Compound; Symmetry; Functional; Remark; B/G; Speed of sound (longitudinal) [km/s]; Speed of sound (transverse waves) [km/s]; Debye sound velocity vD [km/s]; T_Debye [K]; Minimum phonon thermal conductivity [W/m-K]; observed
C11H12ClO4P; P-1; r2SCAN+rVV10; -; 2.59; 3.53; 1.78; 2.00; 279; 0.87; -
Ca₂HfPt₄Ge₃; P4̄m2; r²SCAN; metallic, and in good metals electrons carry most of the heat; 3.61; 3.90; 1.75; 1.98; 220; 0.58; -
HfTiNi2; P21/m; r²SCAN; metallic, and in good metals electrons carry most of the heat; 3.70; 4.79; 2.13; 2.41; 292; 0.84; -
AgUVO₆; P2₁/c; r²SCAN; -; 2.05; 3.39; 1.84; 2.06; 251; 0.66; -
HfTa₁₄Nb; Cmmm; r²SCAN; metallic, and in good metals electrons carry most of the heat; 3.22; 4.13; 1.94; 2.18; 247; 0.64; -
Ni₂NbAl; P6₃/mmc; r²SCAN; metallic, and in good metals electrons carry most of the heat; 2.10; 6.60; 3.56; 3.98; 498; 1.4; Ni2NbAl (Fm-3m): Debye temperature = 280 K (calorimetric, low-temperature specific heat)
ordered In₀.₅Al₀.₅N; I4̄2d; r²SCAN; -; 1.95; 7.26; 4.00; 4.46; 569; 1.6; -
Bi2FeSbO8; Cmmm; r2SCAN+U; metallic, and in good metals electrons carry most of the heat; 2.34; 5.82; 3.03; 3.40; 428; 1.2; -
CaZrRh; P4/nmm; r²SCAN; metallic, and in good metals electrons carry most of the heat; 3.77; 4.09; 1.81; 2.04; 209; 0.50; -
La₄ZnAl; C2/m; r²SCAN; metallic, and in good metals electrons carry most of the heat; 1.69; 3.35; 1.92; 2.14; 203; 0.41; -
Zr₅AgIn₃; P6₃/mcm; r²SCAN; metallic, and in good metals electrons carry most of the heat; 1.87; 4.81; 2.69; 2.99; 318; 0.72; -
Pd₃Pb₂As; Cmc2₁; r²SCAN; metallic, and in good metals electrons carry most of the heat; 3.11; 3.56; 1.69; 1.90; 208; 0.52; -
KCoO₂; I4̄2d; r2SCAN+U; -; 2.21; 5.23; 2.77; 3.10; 376; 1.0; -
ScCoRhSi₂; I4̄m2; r²SCAN; metallic, and in good metals electrons carry most of the heat; 1.87; 6.99; 3.90; 4.35; 531; 1.4; -
Mn₅SiB₂; I4/mcm; r²SCAN; metallic, and in good metals electrons carry most of the heat; 1.22; 7.19; 4.50; 4.96; 682; 1.9; -
Ca₃Co₄P₄; I4̄3m; r²SCAN; metallic, and in good metals electrons carry most of the heat; 1.66; 6.90; 3.99; 4.42; 530; 1.3; -
ZnNiTe; R3m; r2SCAN+rVV10; metallic, and in good metals electrons carry most of the heat; 2.26; 3.21; 1.69; 1.89; 210; 0.51; -
Dy₃BeCrS₇; P6₃; r²SCAN; -; 1.45; 4.71; 2.82; 3.12; 343; 0.79; -
MgAl₂Se₂S₂; R3̄m; r2SCAN+rVV10; -; 1.79; 4.58; 2.59; 2.88; 304; 0.68; -
Nb2Mn3Rh; P63/mmc; r²SCAN; metallic, and in good metals electrons carry most of the heat; 1.59; 5.73; 3.35; 3.72; 450; 1.1; -
MnCr₂IrO₈; Cmmm; r2SCAN+U; metallic, and in good metals electrons carry most of the heat; 2.15; 7.53; 4.03; 4.51; 626; 1.9; -
ScVGe; P4/nmm; r²SCAN; metallic, and in good metals electrons carry most of the heat; 2.35; 5.88; 3.06; 3.42; 396; 1.0; -
Ba₂Cu₃InGe₄; P4̄m2; r²SCAN; metallic, and in good metals electrons carry most of the heat; 1.77; 4.13; 2.35; 2.61; 281; 0.64; -
Au₂InSb; Pm; r²SCAN; metallic, and in good metals electrons carry most of the heat; 3.76; 3.01; 1.33; 1.51; 160; 0.40; -
La₂Fe₃; P3̄m1; r2SCAN+rVV10; metallic, and in good metals electrons carry most of the heat; 1.98; 2.93; 1.61; 1.80; 189; 0.43; -
Ca₂AuP; P2₁/m; r²SCAN; -; 1.77; 4.31; 2.44; 2.72; 282; 0.62; -
PtAuZn₂; Pmmm; r²SCAN; metallic, and in good metals electrons carry most of the heat; 3.65; 3.92; 1.76; 1.98; 240; 0.68; -
RuPd2Pt2; R-3m; r²SCAN; metallic, and in good metals electrons carry most of the heat; 3.17; 4.65; 2.19; 2.47; 299; 0.83; -
AgCo(SO₄)₂; P1̄; r2SCAN+U; -; 1.75; 4.28; 2.44; 2.71; 356; 0.99; -
La6IrP2Se3; C2/m; r2SCAN+rVV10; metallic, and in good metals electrons carry most of the heat; 1.93; 4.37; 2.42; 2.69; 265; 0.56; -
Ca₅LaMg₆; Immm; r²SCAN; metallic, and in good metals electrons carry most of the heat; 1.75; 4.76; 2.71; 3.02; 284; 0.57; -
LiSrP₃O₉; P1̄; r²SCAN; -; 1.58; 5.41; 3.17; 3.52; 451; 1.2; -